Simulation summary

According to HSE06, K2Sr(CO3)2 (R-3m) has a calculated band gap of 5.8 eV.
According to r2SCAN, Sn₃Zr₅ (P6₃/mcm) has a formation energy of -0.6 eV per atom. Measurements on it find a formation enthalpy of -570 kJ/mol.
At the r2SCAN+rVV10 level, LaSb₃Te₆ (P2₁/m) shows a magnetic moment of 0.0 μB per atom.
At the r2SCAN level, double perovskite MgPb₂TeO₆ (Fm3̄m) shows a bulk modulus of 136 GPa.
According to HSE06, Lu₂BaO₄ (Pnma) has a calculated least direct gap of 4.71 eV, a calculated band gap with spin-orbit coupling of 4.69 eV, a density of 8.78 g/cm³ and an energy above competing phases of 0 meV/atom.
At the r2SCAN+U level, Ba2MnGe2O7 (P-421m) shows a volume of 17 Å³ per atom.
According to r2SCAN, aluminum orthoborate (AlBO₃) (Cc) has a density of 2.50 g/cm³, an energy above competing phases of 131 meV/atom and a cohesive energy of 6.49 eV/atom.
At the r2SCAN level, Fe₃ErGe₂ (P6/mmm) shows a shear modulus of 78 GPa and a Young's modulus of 195 GPa.
At the r2SCAN+rVV10 level, Sc₄SbTe₃ (I4/mmm) shows a density of 5.63 g/cm³, an energy above competing phases of 51 meV/atom, a cohesive energy of 4.64 eV/atom and a states at Fermi level of 0.57 per eV per atom.
According to r2SCAN, SnHf₁₂Ca₇O₃₂ (Cm) has a formation energy of -3.5 eV per atom.
At the r2SCAN+rVV10 level, InSbTe3 (P21/m) shows a formation energy of -0.2 eV per atom.
According to r2SCAN, SnCoY (Pnma) has an elongation of the equilibrium shape of 1.17, a flatness of the equilibrium shape of 1.07, a share of the equilibrium shape on its main form of face of 37 %, a mean surface energy of the equilibrium shape of 1.193 J/m², a formation energy of a 5 nm particle of -0.299 eV per atom and a sphericity of the equilibrium shape of 0.93.
At the r2SCAN level, YPbO (P4/nmm) shows a formation energy of -2.3 eV per atom.
According to r2SCAN+rVV10, In₉Ir₂Cs (P6/mmm) has a bulk modulus of 66 GPa.
According to r2SCAN, the ZrHf₂GeO₈ (001) surface (I4̄2m) has a surface energy of 1.4 J/m².
According to r2SCAN, Sc6Zr2O (C2/m) has a formation energy of -0.7 eV per atom.